DFT results

Within HSE06, Al2B4As3PSb2 (Cm) ([010] axis strained uniaxially by +1.5%) is found to have an atomic volume of 18 Å^3/atom.
In the lab, CoTa2 (I4/mcm) shows a volume of 15.49 Å³/atom (diffraction). Within r²SCAN, CoTa2 (I4/mcm) is found to have an atomic volume of 15 Å^3/atom.
PbMg6O8 (Fm-3m) was studied in vdW-DF-cx, where its atomic volume equals 11 Å^3/atom.
LaInHgS3 (Cmcm) was studied in BEEF-vdW, where its atomic volume equals 31 Å^3/atom.